Calculated properties

ZnSiN₂ (P3m1), under biaxial strain of +2% in the (101̄0) plane, other dimensions fixed
functional: DFT (PBEsol)
calculated band gap: 0.54 eV

Mg₃ZnO₄ (Pm3̄m), biaxial ε∥ = -3%, (001) plane
functional: PBE0@PBE
calculated band gap: 5.01 eV

diamond (C), under biaxial strain of +2% in the (001) plane, other dimensions fixed
functional: GW (G0W0@PBEsol)
calculated band gap: 4.80 eV
experimental value: unstrained C (diamond, Fd-3m): band gap 5.5 eV (bulk)

Au2S (Pn-3m), at 4 GPa
functional: HSE06+D3(BJ)
calculated band gap: 2.70 eV

Sr2HgN2 (I4/mmm)
functional: DFT (LDA)
calculated band gap: 0.23 eV

CuAu-ordered InGaP2 (P-4m2), -1% biaxial strain in the (001) plane
functional: HSE06@PBE
calculated band gap: 1.79 eV
experimental value: unstrained InGaP2 (phase not stated): band gap 1.86 eV (lattice-matched to GaAs; varies with ordering)

B2 RuGa, at a pressure of 1.5 GPa
functional: DFT (LDA)
calculated band gap: 0.00 eV

layered α-LiAlO₂
functional: HSE06@PBE
calculated band gap: 8.31 eV

half-Heusler LiMgAs
functional: hybrid DFT (HSE06)
calculated band gap: 1.96 eV

BaAu2S2 (I4/mmm)
functional: DFT (PBE)
calculated band gap: 0.00 eV
experimental value: BaAu2S2 (I41/amd): band gap 2.49 eV

B4 ZnO, biaxial ε∥ = -1.5%, (0001) plane
functional: GLLB-SC
calculated band gap: 2.30 eV
experimental value: unstrained ZnO (adamantine, P63mc): band gap 3.3 eV (300 K)

TaMo (P4/mmm), (3,3) superlattice
functional: DFT (r2SCAN)
calculated band gap: 0.00 eV

RuPtAgAl (F4̄3m)
functional: DFT (PBEsol)
calculated band gap: 0.00 eV

alpha-alane (AlH₃)
functional: GW (G0W0@PBE)
calculated band gap: 4.50 eV
experimental value: optical gap 3.72 eV (powder, UV-vis diffuse reflectance absorption edge)

GaP (F-43m), on the lattice of GaAs
functional: hybrid DFT (HSE06)
calculated band gap: 1.80 eV
experimental value: unstrained GaP (F-43m): band gap 2.26 eV (approximate)

TaMoN₂ (Imm2)
functional: WC
calculated band gap: 0.00 eV